Simulation summary

TaWC2 [C2/m]; PBEsol; electronic DOS in a window of about ±0.4 eV centered on the Fermi energy: 0.391 states/eV per atom
MoReS2Se2 [Cm], +1.6% biaxial strain in the (100) plane, other dimensions held; PBE+D3(BJ); electronic DOS in a window of about ±0.2 eV centered on the Fermi energy: 0.470 states/eV per atom; strain energy: 5.415 meV atom⁻¹; average in-plane stress (σ_xx + σ_yy)/2 (tensile > 0): 2.873 GPa
ZrTi2O6 [C2], -0.75% (100) biaxial strain; PBEsol; lattice constant a: 10.33 Å; b-axis lattice constant: 5.686 Å; cell parameter along the c axis: 6.359 Å; ρ: 2.516 g/cm^3; average nearest-neighbour interatomic distance: 1.823 Å; shortest Zr nearest-neighbour distance: 1.954 Å [experiment: unstrained ZrTi2O6 (srilankite, Pbcn): density 4.77 g/cm³]
AgAl [P-6m2]; EAM (force field) (remark: doubtful: it relaxed to a cell whose proportions differ from the given one's by over 8%); average volume per atom: 17 A^3/atom [experiment: AgAl (R-3m): volume 17.18 Å³/atom (diffraction)]
AlB2P3 [Cmcm], 1 GPa; rev-vdW-DF2; average volume per atom: 17 A^3/atom
ordered Ga0.5In0.5P0.5Sb0.5 [R3m]; LAK; calculated energy gap: 0.4 eV
Ba3ZrTi2O9 [P4/mmm]; TASK; calculated energy gap: 2.6 eV
B2 IrAl, 8 GPa; LDA (remark: doubtful); electronic DOS in a window of about ±0.2 eV centered on the Fermi energy: 0.239 states/eV per atom; mean Fermi velocity ⟨v_F⟩: 4.963 10⁵ m/s
ordered Zr0.5Ti0.5O2 [P21/m]; PBE (remark: doubtful: it includes the strain energy of another functional's geometry); heat of formation: -3.2 eV per atom [experiment: ZrTiO4 (Pbcn): formation enthalpy -2024.1 kJ/mol, or -3.4964 eV/atom (298 K)]
ordered Al0.75Ga0.25Sb0.5As0.5 [Cmm2], +3.6% biaxial strain parallel to (001), zero out-of-plane strain; SCAN (remark: doubtful); CBM effective mass: 0.12 m_0
InGaO3 [Cm], +3.6% (001) biaxial strain; PBE0@PBE; calculated minimum vertical band gap: 3.286 eV [experiment: unstrained InGaO3 (β-Ga2O3 type, C2/m): band gap 3.3 eV (approximate)]
NiBN2 [P-6m2]; LDA; average volume per atom: 11 A^3/atom